Benchmark for Yb4Rh7As6 (Im-3m)

Volume: calculated: DFT-r2SCAN 16.96 Å³/atom | experiment: 16.54 Å³/atom (diffraction)
Lattice constant a: calculated: DFT-PBEsol 8.252 Å | experiment: 8.254 Å (X-ray diffraction)